| Formula | Space group | Case | measured | Functional | Remark | Result |
|---|---|---|---|---|---|---|
| MnCsSb | P4/nmm | - | ordered moment = 4.31 μB (for Mn, at 10 K, by neutron diffraction) | vdW-DF-C09 | - | harmonic average of the effective mass of holes over crystal directions 0.857 m_e; largest local spin magnetic moment μ_spin 4.050 Bohr magnetons |
| GeH3BCl5NSi | P2_1/m | at a pressure of 2 GPa | - | rVV10 | - | theoretical Eg 4.52 eV |
| C6H8O4 | P1 | at a pressure of 1 GPa | C6H8O4 (P1) at ambient pressure: volume = 9.21 Å³/atom (293 K, diffraction) | r²SCAN+D3(BJ) | - | cell volume per atom 8.2 Å³ per atom |
| PPbF7 | P-1 | - | - | GLLB-SC | - | electron effective mass m* 1.27 m_e |
| Rb2K2AuBr2Cl | P2/m | +1.2% biaxial strain in the (001) plane | - | BEEF-vdW | - | cell volume per atom 41.6 Å³ per atom |
| Pb5CdO6 | - | 2D slab | - | WC | - | theoretical Eg 2.31 eV |
| SnZrLaKO6 | I-4 | (110)-plane biaxial strain: +2%, cell clamped out of plane | - | r²SCAN | doubtful | electron effective mass m* 0.72 m_e |
| Hf5C4Se | R-3m | - | - | r²SCAN | - | cell volume per atom 13.9 Å³ per atom |
| NaFeF3 | Cmcm | - | NaFeF3 (Pnma): ordered moment = 4.246 μB (for Fe, 2 K, neutron powder diffraction) | PBEsol | - | density of states N(E) averaged over approximately EF ± 0.2 eV 0.648 states/eV per atom; degree of spin polarisation around EF -100 %; largest local spin magnetic moment μ_spin 3.646 Bohr magnetons |
| Cd2BeSSe2 | Imm2 | - | - | PET-OMAD-S (machine-learned potential) | - | formation energy from the elements -0.62 eV per atom |
| Ge3Sn4C3 | R3m | at 5 GPa | - | r²SCAN | - | ΔV/V -5.994 % |
| calcium oxide | - | - | volume = 13.92 Å³/atom (300 K, diffraction) | HSE06 | - | cell volume per atom 13.9 Å³ per atom |
| Co7Cr | P4/mmm | - | - | PBEsol | doubtful | density of states N(E) averaged over approximately EF ± 0.2 eV 1.226 states/eV per atom; degree of spin polarisation around EF -56.14 %; largest local spin magnetic moment μ_spin 1.681 Bohr magnetons |
| SnCd3O | Pm-3m | - | - | r²SCAN | - | density of states N(E) averaged over approximately EF ± 0.2 eV 0.349 states/eV per atom; C11 89.17 GPa; C12 66.92 GPa; C44 -5.31 GPa |
| Pt3SeS3Te2 | P3m1 | ordering with P3m1 symmetry, 17% of pairs unlike | - | OFR2 | - | density of states N(E) averaged over approximately EF ± 0.4 eV 0.278 states/eV per atom |
| ZrCoSi | Pnma | - | - | r²SCAN | - | cell length a 6.454 Å; b-axis lattice constant 3.845 Å; unit-cell edge length c 7.074 Å; D_calc 6.744 g/cm3; average distance from each atom to its closest neighbor 2.454 Å; minimum first-shell coordination distance d_min of Si 2.324 Å |
| Pb3SeTe2 | I4/mmm | - | - | HSEsol | - | theoretical Eg 0.79 eV |
| MgLaPO | R-3m | - | - | MACE-MPA-0 (machine-learned potential) | - | arithmetic mean of the Voigt and Reuss shear moduli 48.80 GPa; polycrystalline Young's modulus (Hill) 124.5 GPa; C11 138.1 GPa; C12 64.23 GPa; C13 58.90 GPa; C33 198.1 GPa |
| In6Hf10N | P-31m | - | - | r²SCAN | - | cell volume per atom 20.5 Å³ per atom |
| brownmillerite-type dicalcium aluminate | - | - | - | PBEsol | - | theoretical min. direct gap 3.594 eV |
| Au3Mg2Ba | P4/mmm | - | - | HSE06 | - | formation energy from the elements -0.52 eV per atom |
| IrRb3H6 | Fm-3m | at a pressure of 3 GPa | - | HSE06 | - | theoretical Eg 4.80 eV |
| SnSi3O6 | R3 | on the lattice of SnGe3O6 | - | DD-PBE0 | - | theoretical min. direct gap 3.314 eV |
| CePtPO | P4/nmm | at 4 GPa | - | r²SCAN | doubtful: the average over energy may be far from the value at the Fermi level itself, and can even change the other way | density of states N(E) averaged over approximately EF ± 0.2 eV 1.172 states/eV per atom |
| In8CuAuNi2 | P422 | - | - | r²SCAN+rVV10 | - | density of states N(E) averaged over approximately EF ± 0.4 eV 0.398 states/eV per atom |
| Sr3GeO | Pnma | - | - | GW (G0W0 from r²SCAN) | doubtful: the k-mesh, or the interpolation on it, may be too coarse | theoretical min. direct gap 0.919 eV |
| Zr4GeCdC2 | P-6m2 | - | - | PBEsol | - | cell volume per atom 17.0 Å³ per atom |
| rock-salt neptunium monophosphide | - | - | - | r²SCAN | - | magnetization M 1.90 Bohr magnetons per atom |
| Ni2SrP2 | I4/mmm | (110) in-plane biaxial strain of -1.2% | unstrained Ni2SrP2 (Immm): band gap = 0 eV (a metal, no gap) | PBEsol+DMFT | - | theoretical Eg 0.00 eV |
| NbCo6Cu5 | Cmmm | - | - | HISS | doubtful: it relaxed to a cell whose proportions differ from the given one's by over 8% | cell volume per atom 12.8 Å³ per atom |
| B4P3As | P3m1 | +3.6% shear deformation between [11-20] and [1-100] | - | PET-OMat-S (machine-learned potential) | - | energy difference ΔE with respect to the unstrained lattice 7.259 meV atom⁻¹; shear stress σs 5.255 GPa |
| CrBaF6 | R-3m | spin-unpolarized | - | LDA | doubtful: it includes the strain energy of another functional's geometry | energy referenced to the state obtained from a ferromagnetic (FM) initial guess 758.2 meV per Cr atom |